Simulation summary

CrMoRu6 (P-6m2), +3% uniaxial strain along [11-20], other dimensions held | DFT (r2SCAN) | avg. NN distance r$_{NN}$ 2.644 angstrom | shortest bond length from Mo to its first coordination sphere 2.657 angstrom | longest Mo–neighbour distance in the first coordination sphere 2.789 angstrom
Pb$_2$Ti$_3$O$_8$ (C2/m) | mBJ | CBM effective mass 1.79 m0
C$_{12}$H$_{16}$CdN$_2$S$_8$ (C2/m) | rVV10 | lattice parameter a 16.65 angstrom | lattice parameter b 7.864 angstrom | c 9.407 angstrom | ρ$_{calc}$ 1.737 g/cm3 | avg. NN distance r$_{NN}$ 1.322 angstrom | conventional unit cell angle β 120.1 deg
α-PbO2-type tin dioxide, -4.5% biaxial strain in the (100) plane | hybrid DFT (HSE06) | photon energy at which the absorption coefficient reaches 10 μm⁻¹ 5.148 eV | spectral reflectance at 589 nm 10.10 % | refractive index at a wavelength of 589 nm 1.932 | imaginary refractive index (589 nm) 0.000 | refractive index at a wavelength of 193 nm 2.173 | imaginary refractive index (193 nm) 0.326; vs experiment: unstrained SnO2 (rutile, P42/mnm): refractive index = 2.006
Cu$_2$ZnSnS$_2$Se$_2$ (Fmm2) | hybrid DFT (HSE06) | calculated bandgap energy 0.91 eV
VPd2 (Immm), +1% biaxial strain in the (010) plane | DFT (PBEsol) | density of states within about 0.2 eV of the Fermi energy 0.837 states/eV per atom | average Fermi velocity 3.913 10⁵ m/s | E$_{strained}$ − E$_{unstrained}$ 1.761 meV per atom | mean in-plane stress σ$_∥$ (positive = tensile) 1.874 GPa
La$_2$GaAl$_2$Sn (Imm2) | PET-MAD-S 1.6 (machine-learned potential) | total energy minus that of the P-6m2 configuration in which 25% of pairs are unlike -26.45 meV per atom
Ca$_2$MgPt$_4$Ge$_3$ (P-4m2) | DFT (PBEsol) | density of states within about 0.2 eV of the Fermi energy 0.584 states/eV per atom | elastic tensor component C$_{11}$ 119.3 GPa | elastic tensor component C$_{12}$ 80.34 GPa | elastic tensor component C$_{13}$ 113.8 GPa | elastic tensor component C$_{33}$ 170.1 GPa | elastic tensor component C$_{44}$ 37.83 GPa
1T-niobium diselenide | rev-vdW-DF2 | density of states within about 0.2 eV of the Fermi energy 0.581 states/eV per atom | average Fermi velocity 4.810 10⁵ m/s
Ba$_6$IrO (P-31m) | DFT (PBEsol) | K$_0$ 13 GPa
CdTeMoO$_6$ (P-42$_1$m), +1% uniaxial strain along [110] | r2SCAN+rVV10 | lattice parameter a 5.278 angstrom | c 8.972 angstrom | ρ$_{calc}$ 5.740 g/cm3 | avg. NN distance r$_{NN}$ 1.862 angstrom | shortest bond length from Mo to its first coordination sphere 1.713 angstrom | longest Mo–neighbour distance in the first coordination sphere 1.869 angstrom; vs experiment: unstrained CdTeMoO6 (tetragonal, P-421m): density = 5.59 g/cm³ (directly measured density); unstrained CdTeMoO6 (P-421m): a = 5.286, c = 9.066 Å (293 K, diffraction)
KMg$_4$Bi$_3$ (R-3m) | DFT (r2SCAN) | volume 32.1 Å³ per atom
Mg$_2$Cd$_2$ZnTe$_5$ (Imm2) | vdW-DF-cx | volume 32.9 Å³ per atom
copper selenophosphate (I-42m) | vdW-DF3-opt1 | volume 20.3 Å³ per atom; vs experiment: Cu3PSe4 (Pmn21): volume = 20.39 Å³/atom (diffraction)
1T-tungsten diselenide (P-3m1) | r2SCAN-L (remark: doubtful: it includes the strain energy of another functional's geometry) | formation energy -0.31 eV per atom; vs experiment: WSe2 (P63/mmc): formation enthalpy = -190.2 kJ/mol (298.15 K, third-law evaluation of vapour pressures at 1173-1423 K, uncertainty 10 kJ/mol, Knudsen effusion)
Ir$_2$B$_3$ (P6$_3$/mmc) | MACE-MPA-0 (machine-learned potential) (remark: doubtful: it relaxed to a cell whose proportions differ from the given one's by over 8%) | modulus of rigidity (Hill average) 82.42 GPa | Hill-averaged Young's modulus 226.4 GPa | elastic tensor component C$_{11}$ 303.5 GPa | elastic tensor component C$_{12}$ 231.8 GPa | elastic tensor component C$_{13}$ 265.9 GPa | elastic tensor component C$_{33}$ 817.8 GPa
AuIn$_3$Bi$_3$ (I4mm) | PET-OMAD-S (machine-learned potential) (remark: doubtful: it relaxed to a cell whose proportions differ from the given one's by over 8%) | lowest optical phonon frequency at Γ (imaginary shown as negative) -28.31 1/cm
MgTi3N (Pm-3m) | PBEsol+DMFT | largest lasting magnetic moment of any d shell in the paramagnetic regime 0.177 Bohr magnetons | largest unscreened (instantaneous) d-shell local moment 1.656 Bohr magnetons | ratio of the quasiparticle effective mass to the band mass 1.275
Sr$_2$HfSnO$_6$ (C2/m) | optB88-vdW | calculated lowest direct band-gap energy E$_{dir}$ 3.605 eV
K$_8$NaLi$_3$As$_4$ (Imm2), on the lattice of K8NaLi3P4 | evGW0@PBEsol | calculated bandgap energy 1.09 eV
Ba2ScBiO6 (P4/mmm), P4/mmm order with 33% unlike pairs | DFT (PBEsol) | volume 14.7 Å³ per atom
MgPbSe2 (C2/m) | DFT (r2SCAN) | lattice parameter a 13.63 angstrom | lattice parameter b 4.105 angstrom | c 7.295 angstrom | ρ$_{calc}$ 6.450 g/cm3 | avg. NN distance r$_{NN}$ 2.846 angstrom | conventional unit cell angle β 100.8 deg
YFe2Ge2 (I4/mmm), +0.75% biaxial strain in the (001) plane | DFT (r2SCAN) (remark: doubtful: it relaxed to a cell whose proportions differ from the given one's by over 8%) | density of states within about 0.2 eV of the Fermi energy 0.363 states/eV per atom | degree of spin polarisation around E$_F$ -19.10 % | maximum spin magnetic moment on a single atom 2.747 Bohr magnetons | E$_{strained}$ − E$_{unstrained}$ 1.123 meV per atom | mean in-plane stress σ$_∥$ (positive = tensile) 1.539 GPa
cubic perovskite PbVO$_3$ | DFT (PBEsol) | density of states within about 0.2 eV of the Fermi energy 0.357 states/eV per atom
Mn3Co2PtIr2 (Fmm2) | PBEsol+DMFT (remark: not the ground state) | largest lasting magnetic moment of any d shell in the paramagnetic regime 2.628 Bohr magnetons | largest unscreened (instantaneous) d-shell local moment 3.091 Bohr magnetons
Sr$_3$CaAu$_6$Ag$_2$ (F222), at 2 GPa | GAM | density of states within about 0.4 eV of the Fermi energy 0.332 states/eV per atom
Fe$_9$Al$_2$Ga (C2/m), C2/m order | hybrid DFT (HSE06) (remark: doubtful: it includes the strain energy of another functional's geometry) | formation energy -0.02 eV per atom
Co6Pd2Sn3Sb (Pmm2) | v2-sregTM | density of states within about 0.4 eV of the Fermi energy 0.913 states/eV per atom | degree of spin polarisation around E$_F$ -40.93 % | maximum spin magnetic moment on a single atom 1.163 Bohr magnetons
Mg$_5$Y (Cmmm) | LAK | density of states within about 0.2 eV of the Fermi energy 0.513 states/eV per atom
Zr$_2$FeIr$_2$CoGa$_2$ (P-4m2) | DFT (PBEsol) | aggregate shear-wave velocity V$_S$ 2.433 km s⁻¹ | Θ$_D$ (elastic) 333.0 K
Nb$_2$TiN$_3$ (Immm), -1.5% biaxial strain in the (100) plane | PET-OMat-S (machine-learned potential) | E$_{strained}$ − E$_{unstrained}$ 7.394 meV per atom | mean in-plane stress σ$_∥$ (positive = tensile) -7.560 GPa
Fe$_7$Ni$_3$ (C2/m), +2% uniaxial strain along [001], other dimensions held | HISS (remark: doubtful: the cells may be in different spin or electronic states, so their differences needn't come from the stated change) | density of states within about 0.2 eV of the Fermi energy 0.266 states/eV per atom | degree of spin polarisation around E$_F$ -27.53 % | maximum spin magnetic moment on a single atom 3.259 Bohr magnetons